DFT results

SevenNet-l3i5 (machine-learned potential) run on trigonal CsRbTeF6 (space group P3) finished: bulk modulus B0 = 19 GPa
DFT-PBEsol run on tetragonal lithium aluminum iodide (space group I-4) finished: bulk modulus B0 = 6 GPa
DFT-PBEsol run on Ti2NbMo5 (space group C2/m) finished: bulk modulus B0 = 222 GPa
optB88-vdW run on monoclinic Zn3Al (space group C2/m) finished: bulk modulus B0 = 74 GPa
DFT-PBEsol run on monoclinic Ga2AlInAs3Sb (space group Cm) finished: bulk modulus B0 = 61 GPa
SevenNet-l3i5 (machine-learned potential) run on ZrTiPd (space group P4/mmm) finished: bulk modulus B0 = 135 GPa
DFT-PBEsol run on In5As2Sb3 (space group Imm2) finished: bulk modulus B0 = 47 GPa
DFT-HSE06 run on trigonal PtPbAsO6 (space group P312) finished: bulk modulus B0 = 134 GPa
rVV10 run on trigonal Zr3Sn2S5Se5 (space group P3m1) finished: bulk modulus B0 = 36 GPa
SevenNet-l3i5 (machine-learned potential) run on cubic ScAuCo4 (space group F-43m) finished: bulk modulus B0 = 138 GPa
PET-OMAD-S (machine-learned potential) run on Zr3TiTa4Si4 (space group Amm2) finished: bulk modulus B0 = 153 GPa
N12 run on lithium niobate-type magnesium titanium trioxide finished: bulk modulus B0 = 171 GPa [experiment: MgTiO3 (R-3): bulk modulus = 161 GPa (single crystal, high-pressure single-crystal X-ray diffraction)]